First-principles data

As<sub>3</sub>Ga<sub>7</sub>Sb<sub>4</sub> (space group Cm, No. 8) by PET-OMAD-S (machine-learned potential) -> Hill shear modulus 31.01 GPa, Young's modulus (Voigt–Reuss–Hill average) 77.77 GPa, Poisson's ratio (Voigt–Reuss–Hill average) 0.254, Vickers hardness (empirical model) 4.682 GPa, longitudinal wave velocity of the polycrystalline aggregate 4.136 km/s, polycrystalline shear wave velocity 2.375 km/s
GeSSnTe (space group P4/mmm, No. 123) by PET-OMat-S (machine-learned potential) -> Hill shear modulus 24.69 GPa, Young's modulus (Voigt–Reuss–Hill average) 64.44 GPa, elastic modulus C<sub>11</sub> 85.01 GPa, elastic modulus C<sub>12</sub> 59.62 GPa, elastic modulus C<sub>13</sub> 15.62 GPa, elastic modulus C<sub>33</sub> 143.9 GPa
AlAsBN (space group P-6m2, No. 187) by PBE+D3(BJ) -> Hill shear modulus 46.06 GPa, Young's modulus (Voigt–Reuss–Hill average) 116.1 GPa, elastic modulus C<sub>11</sub> 400.7 GPa, elastic modulus C<sub>12</sub> 144.6 GPa, elastic modulus C<sub>13</sub> 5.15 GPa
TaWNb (space group Amm2) by MACE-MPA-0 (machine-learned potential) -> Hill shear modulus 62.04 GPa, Young's modulus (Voigt–Reuss–Hill average) 171.3 GPa, Poisson's ratio (Voigt–Reuss–Hill average) 0.381, longitudinal wave velocity of the polycrystalline aggregate 4.715 km/s, polycrystalline shear wave velocity 2.071 km/s, Debye characteristic temperature from elastic data 268.0 K; vs experimental value: TaWNb (bcc, Im-3m): Young's modulus = 316.7 GPa (film, nanoindentation)
Li<sub>4</sub>PbRh<sub>2</sub>Zn (space group R3m, No. 160) by MACE-MPA-0 (machine-learned potential) -> Hill shear modulus 23.70 GPa, Young's modulus (Voigt–Reuss–Hill average) 63.51 GPa, elastic modulus C<sub>11</sub> 115.1 GPa, elastic modulus C<sub>12</sub> 45.53 GPa, elastic modulus C<sub>13</sub> 35.51 GPa, elastic modulus C<sub>33</sub> 131.3 GPa
hexagonal GeO<sub>2</sub> by r²SCAN -> Hill shear modulus 27.23 GPa, Young's modulus (Voigt–Reuss–Hill average) 67.01 GPa, elastic modulus C<sub>11</sub> 62.36 GPa, elastic modulus C<sub>12</sub> 23.83 GPa, elastic modulus C<sub>13</sub> 25.27 GPa; vs experimental value: C11 = 68.1 GPa (single crystal, Brillouin scattering), C12 = 22 GPa (single crystal, Brillouin scattering), C13 = 32 GPa (single crystal, Brillouin scattering); GeO2 (amorphous, vitreous): shear modulus = 18.1 GPa (298 K), Young's modulus = 43.3 GPa (298 K)
ordered GeS<sub>0.5</sub>Se<sub>1.5</sub> (space group C2, No. 5) by SevenNet-0 (machine-learned potential) -> Hill shear modulus 8.21 GPa, Young's modulus (Voigt–Reuss–Hill average) 20.78 GPa
AlGaS3 (space group R3c) by PET-OMat-S (machine-learned potential) -> Hill shear modulus 37.74 GPa, Young's modulus (Voigt–Reuss–Hill average) 99.23 GPa, elastic modulus C<sub>11</sub> 154.1 GPa, elastic modulus C<sub>12</sub> 69.60 GPa, elastic modulus C<sub>13</sub> 50.83 GPa, elastic modulus C<sub>33</sub> 154.2 GPa